Calculated properties

rhombohedral Sb, +2% isotropic strain within the (0001) plane
functional: optB88-vdW
remark: doubtful
D(E) averaged from about 0.2 eV below to about 0.2 eV above E_F: 0.057 states/eV per atom

half-Heusler MgNiSb (space group F-43m)
functional: r2SCAN
D(E) averaged from about 0.2 eV below to about 0.2 eV above E_F: 0.461 states/eV per atom
mean Fermi velocity ⟨v_F⟩: 6.977 10⁵ m/s

CsCl-type RuZr
functional: r2SCAN
D(E) averaged from about 0.2 eV below to about 0.2 eV above E_F: 0.254 states/eV per atom
direction-averaged Drude plasma frequency: 4.775 eV
directionally averaged resistivity–mean free path product: 17.44 10⁻¹⁶ Ω m²

B11 ZrAg (space group P4/nmm), at 9 GPa
functional: PBEsol
D(E) averaged from about 0.2 eV below to about 0.2 eV above E_F: 0.528 states/eV per atom
mean Fermi velocity ⟨v_F⟩: 5.265 10⁵ m/s
direction-averaged Drude plasma frequency: 4.858 eV
ab-plane unscreened plasma frequency: 4.974 eV
ω_p ∥ c: 4.616 eV
directionally averaged resistivity–mean free path product: 12.01 10⁻¹⁶ Ω m²

LaTe (lanthanum telluride) (space group Fm-3m), constrained to the InTe lattice
functional: PBE+D3(BJ)
D(E) averaged from about 0.2 eV below to about 0.2 eV above E_F: 0.519 states/eV per atom
mean Fermi velocity ⟨v_F⟩: 8.873 10⁵ m/s

AlB2-type ZrB2 (space group P6/mmm), -0.8% biaxial strain in the (11-20) plane
functional: r2SCAN
D(E) averaged from about 0.2 eV below to about 0.2 eV above E_F: 0.099 states/eV per atom
direction-averaged Drude plasma frequency: 4.533 eV
directionally averaged resistivity–mean free path product: 23.19 10⁻¹⁶ Ω m²
strain energy E_s: 2.511 meV/atom
average in-plane stress (σ_xx + σ_yy)/2 (tensile > 0): -4.981 GPa

body-centered cubic Mo, [111] axis strained uniaxially by +1%
functional: r2SCAN
D(E) averaged from about 0.2 eV below to about 0.2 eV above E_F: 0.564 states/eV per atom
mean Fermi velocity ⟨v_F⟩: 8.401 10⁵ m/s
direction-averaged Drude plasma frequency: 8.641 eV
ab-plane unscreened plasma frequency: 8.629 eV
ω_p ∥ c: 8.664 eV
directionally averaged resistivity–mean free path product: 6.262 10⁻¹⁶ Ω m²
measured: Mo (Im-3m): product of resistivity and mean free path = 7.7 10⁻¹⁶ Ω m² (film, 295 K, by Fuchs' model, Fuchs-Sondheimer fit of resistivity against thickness); unstrained Mo (Im-3m): plasma energy = 7.46 eV (Drude fit by eye to infrared optical constants), plasma energy = 7.5 eV, plasma energy = 5.78 eV (from infrared Drude fit, optical)

ZrWGe2 (zirconium tungsten germanide) (space group P-6m2)
functional: r2SCAN
D(E) averaged from about 0.2 eV below to about 0.2 eV above E_F: 0.853 states/eV per atom
mean Fermi velocity ⟨v_F⟩: 3.913 10⁵ m/s
direction-averaged Drude plasma frequency: 4.645 eV
ab-plane unscreened plasma frequency: 4.535 eV
ω_p ∥ c: 4.858 eV
directionally averaged resistivity–mean free path product: 10.26 10⁻¹⁶ Ω m²

intermetallic WNi (space group Pm-3m), constrained to the WMo lattice
functional: revPBE
D(E) averaged from about 0.2 eV below to about 0.2 eV above E_F: 1.847 states/eV per atom
mean Fermi velocity ⟨v_F⟩: 2.446 10⁵ m/s
maximum local spin moment: 0.000 Bohr magnetons

AlAsNSb (space group R3m), constrained to the InAlNSb lattice
functional: vdW-DF2
D(E) averaged from about 0.2 eV below to about 0.2 eV above E_F: 0.444 states/eV per atom

bcc Li
functional: PBE
D(E) averaged from about 0.2 eV below to about 0.2 eV above E_F: 0.479 states/eV per atom
mean Fermi velocity ⟨v_F⟩: 8.390 10⁵ m/s

intermetallic LaIn3 (space group Pm-3m)
functional: r2SCAN
D(E) averaged from about 0.2 eV below to about 0.2 eV above E_F: 0.500 states/eV per atom